Experiment gives NaBr (Fm-3m) a thermal conductivity of 2.8 W/(m K) (300 K). rock-salt NaBr (Fm3̄m) was studied in DFT (r2SCAN), where its direction-averaged lattice contribution to the thermal conductivity at room temperature equals 3.259 W/mK and its average lattice thermal conductivity of the isotopically pure crystal at room temperature equals 3.283 W/mK.
Within HISS+SOC, SrPd (R3̄m) is found to have an average volume per atom of 35.1 Å³ per atom.
Within DFT (r2SCAN), Cs₂AuBr (R3̄m) is found to have a lowest zone-centre optic mode frequency (negative when imaginary) of 43.71 cm-1.
Within vdW-DF-C09, LaPtZnAl₂ (I4mm) is found to have an enthalpy of formation of -0.75 eV/atom.
Mg₂SeTe (P3m1) (pressurized to 3 GPa) was studied in PET-OMAD-S (machine-learned potential) (remark: without LO-TO splitting), where its highest Γ-point phonon frequency equals 314 cm-1.
Mn₂FePd (Pmm2) (pressurized to 4 GPa) was studied in PET-OMat-S (machine-learned potential) (remark: without LO-TO splitting), where its highest Γ-point phonon frequency equals 271 cm-1.
Within DFT (r2SCAN), La2AuAl7 (P4mm) is found to have an average volume per atom of 21.0 Å³ per atom.
Within DFT (r2SCAN), Hf₃NbCN₃ (P4/mmm) is found to have an intrinsic resistivity at 300 K of 25.3 uOhm cm.
Within DFT (r2SCAN), CaAs₂ (P2₁/m) is found to have a cell parameter a of 4.421 Å, a unit-cell parameter b of 3.780 Å, a lattice constant c of 8.414 Å, a crystallographic density Dx of 4.539 g/cm³, a mean nearest-neighbor separation of 2.692 Å and a β (conventional cell) of 98.80 degrees.
Within hybrid DFT (HSE06), CaWF₆ (P312) is found to have a calculated electronic band gap of 0.00 eV.
Sr₂Ni₂Ru₂Si₃Ge (C2) was studied in DFT (r2SCAN), where its lowest zone-centre optic mode frequency (negative when imaginary) equals 116.8 cm-1.
When PbSnO3 (phase not stated) at ambient pressure is measured, the static permittivity is 12 (ceramic, 293 K, at 1 MHz). Within DFT (r2SCAN), PbSnO₃ (R3̄) (pressurized to 3 GPa) is found to have an ε(0) of 11.7.
K2SnHfSe4 (P2/m) (+2.25% shear strain between [100] and [010]) was studied in hybrid DFT (HSE06), where its calculated direct gap Eg,dir equals 0.789 eV.
beta-SeO₂ (under biaxial strain of -1.6% in the (001) plane) was studied in rVV10 (remark: without LO-TO splitting), where its highest Γ-point phonon frequency equals 853 cm-1.
Within DFT (PBEsol), K₂Li₄LaAcAs₄ (C2/m) (remark: doubtful) is found to have a one-third of the trace of the high-frequency dielectric tensor of 9.390 and an orientationally averaged refractive index in the long-wavelength limit of 3.064.
Within HSE06+BSE, ZrGeO4 (I41/a) is found to have a binding energy of the lowest Q = 0 exciton of 0.490 eV, a lowest optically allowed excitonic transition energy of 5.434 eV and a 589 nm refractive index with excitonic contributions included of 2.190.
BeCuAgGeTe₄ (I4̄) was studied in hybrid DFT (HSE06) (remark: doubtful), where its calculated direct gap Eg,dir equals 0.278 eV.
LiBeAs (P6₃mc) was studied in DD-RSH-CAM, where its calculated direct gap Eg,dir equals 2.409 eV.
Within DFT (r2SCAN), La₄NiPt₃Si₄ (C2) (pressurized to 1 GPa) is found to have an average volume per atom of 21.6 Å³ per atom.
Within DFT (r2SCAN), CaCdPH (R-3m) is found to have a lowest zone-centre optic mode frequency (negative when imaginary) of 72.40 cm-1.
Na₂Ni₃ (C2/m) was studied in DFT (PBEsol), where its average volume per atom equals 16.7 Å³ per atom.
Within MACE-MPA-0 (machine-learned potential), Lu₂Si₂O₇ (Fd3̄m) (remark: without LO-TO splitting) is found to have a highest Γ-point phonon frequency of 794 cm-1.
Ca4H6BrCl (C2/m) (+1.5% biaxial strain in the (010) plane) was studied in hybrid DFT (HSE06), where its calculated electronic band gap equals 2.53 eV.
AlGa₅Te₆ (Cm) was studied in r2SCAN+D3(BJ), where its average electron effective mass equals 0.25 m0.
Within r2SCAN+SOC, Al₃GaN₂PAs (Cm) is found to have an average volume per atom of 15.4 Å³ per atom.
Na₃Ag₂AuCl₆ (C2/m) was studied in DFT (PBEsol) (remark: without LO-TO splitting), where its highest Γ-point phonon frequency equals 348 cm-1.
monoclinic Cu₂SiS₃ (under biaxial strain of +1.5% in the (001) plane) was studied in CHGNet 0.3.0 (machine-learned potential), where its average volume per atom equals 18.0 Å³ per atom.
Sr₂MnO₂Cl₂ (I4/mmm) was studied in rVV10, where its N(E) within ~0.2 eV of EF equals 0.322 states/eV per atom, its spin polarization near the Fermi level equals -71.33 % and its maximum local spin moment equals 3.522 μB.
FeNi₄ (Immm) (under biaxial strain of -1.5% in the (100) plane) was studied in DFT (PBEsol) (remark: without LO-TO splitting), where its highest Γ-point phonon frequency equals 294 cm-1.
Mn₂B₂Si (Cmmm) was studied in DFT (LDA), where its N(E) within ~0.2 eV of EF equals 0.495 states/eV per atom.
In the lab, unstrained Cs2SnCl2I2 (I4/mmm) shows a = 5.59, c = 18.898 Å. Within hybrid DFT (HSE06), Cs2SnCl2I2 (I4/mmm) (+0.8% biaxial strain in the (100) plane) is found to have a lattice constant c of 19.49 Å, a crystallographic density Dx of 3.784 g/cm³, a mean nearest-neighbor separation of 3.205 Å, a shortest Sn–neighbor distance in the first coordination shell of 2.810 Å, a d_max from Sn to its first coordination shell of 2.841 Å and an out-of-plane strain normal to (100) of -0.311 %.
VCrNbC₃ (C2) was studied in HSE12s (remark: doubtful), where its average volume per atom equals 9.7 Å³ per atom.